First-principles data

Mg2PI (R-3m) by DFT-LDA => min. optical phonon freq. at Γ (imag. as negative) 23.66 1/cm
ZnTe by GGA-PBEsol => polycrystalline P-wave velocity 3.817 km s⁻¹, polycrystalline shear wave velocity 2.064 km s⁻¹, Debye temperature (elastic) 226.1 K [lab value: longitudinal speed of sound 3.8 km/s (298 K), Debye temperature 223 K]
GaAl2P2As (Cm, monoclinic) by HSE06@PBE => computed VBM–CBM gap 2.16 eV
SrAlGeH (P3m1, trigonal), -1% biaxial strain parallel to (0001) by GLLB-SC => CBM effective mass 0.26 m0
ZrTaSi2 (R-3m, rhombohedral) by r2SCAN meta-GGA (remark: without LO-TO splitting) => maximum zone-center phonon frequency (no LO-TO splitting) 373 1/cm
Cu3Rh (Pm-3m, cubic) by WC (remark: doubtful: it includes the strain energy of another functional's geometry) => ΔE_mix vs. Fm-3m Rh and Fm-3m Cu 59.11 meV atom⁻¹
Sr2PdO3 (Immm) by r2SCAN meta-GGA => unit-cell edge length a 3.540 angstrom, cell parameter along the b axis 4.005 angstrom, c lattice constant 12.82 angstrom, ρ 6.022 g/cm^3, average nearest-neighbor distance 2.176 angstrom [lab value: a = 3.978, b = 3.531, c = 12.824 Å (orthorhombic Sr2CuO3 type, 295 K, powder XRD, on the paper's own axes), density 6.06 g/cm³ (X-ray density, X-ray powder diffraction)]
ScInGaN3 (P3m1, trigonal) by GGA-PBEsol => compression modulus 204 GPa
HfBe7 (P-6m2, hexagonal) by r2SCAN meta-GGA (remark: doubtful: it includes the strain energy of another functional's geometry) => ΔE_mix vs. P63/mmc Be and P63/mmc Hf 288.5 meV atom⁻¹
TlBiTe2 (R-3m, rhombohedral) by GGA-PBEsol => ρ 8.219 g/cm^3, average nearest-neighbor distance 3.189 angstrom, unit-cell edge length a 4.501 angstrom, c lattice constant 23.10 angstrom, ⟨d⟩ from the Te site to its 6 NNs 3.236 angstrom [lab value: density 8.06 g/cm³, a = 4.527 Å (X-ray diffraction)]
WIr2Ag (P4/mmm, tetragonal) by r2SCAN meta-GGA => electronic DOS in a window of about ±0.2 eV centered on the Fermi energy 0.735 states/eV per atom, average vF 5.530 10⁵ m/s, GH 99.47 GPa, VRH-averaged elastic modulus E 261.0 GPa, c11 432.2 GPa, c12 123.9 GPa
SrGaSnH (P3m1, trigonal) by revPBE => computed VBM–CBM gap 0.51 eV
rock-salt AgCl (Fm-3m), at 2 GPa by r2SCAN meta-GGA => direction-averaged hole mass mh (harmonic mean) 0.679 m0
Ba2ZnN2 (I4/mmm, tetragonal) by PBE+D3(BJ) => CBM effective mass 0.85 m0
V2AlC MAX phase (P63/mmc) by r2SCAN meta-GGA => cell volume per atom 11.8 Å³/atom
ZnSe by DFT-LDA => CBM effective mass 0.08 m0 [lab value: electron mass 0.16 m_e (zone-centre band edge, estimated for 0 K)]
B1 ScN, [001] axis strained uniaxially by +1% by GGA-PBE => cell volume per atom 11.5 Å³/atom [lab value: unstrained ScN (Fm-3m): volume 11.46 Å³/atom (diffraction)]
ordered Ba0.5Sr0.5Mg2Sb2 (C2/m, monoclinic) by PET-OMAD-S (machine-learned potential) => compression modulus 37 GPa
fluorite-type LuH2 (Fm-3m) by GGA-PBEsol => electronic DOS in a window of about ±0.2 eV centered on the Fermi energy 0.191 states/eV per atom, average vF 7.205 10⁵ m/s, orientationally averaged unscreened plasma frequency 5.133 eV, ρ × λ (directional average) 13.74 10⁻¹⁶ Ω m²
CaMg2Bi2 (P-3m1) by HSE06@PBE => computed VBM–CBM gap 1.17 eV
AlB2-type NbB2, ε = +1% along [0001], all other strain components zero by r2SCAN meta-GGA (remark: without LO-TO splitting) => maximum zone-center phonon frequency (no LO-TO splitting) 793 1/cm
CaF2-type CoSi2 by GFN1-xTB (tight binding) => min. optical phonon freq. at Γ (imag. as negative) 308.2 1/cm
ordered InP0.5As0.5 (P-4m2, tetragonal) by PBE+D3 => cell volume per atom 27.6 Å³/atom
sudburyite (PdSb) (P63/mmc) by GGA-PBEsol => unit-cell edge length a 4.088 angstrom, c lattice constant 5.574 angstrom, ρ 9.396 g/cm^3, average nearest-neighbor distance 2.741 angstrom, minimum first-shell coordination distance d_min of Sb 2.741 angstrom, longest Sb bond length in the first coordination shell 2.741 angstrom [lab value: a = 4.078, c = 5.592 Å (B8_1 (NiAs type)), density 9.41 g/cm³ (sudburyite, X-ray density)]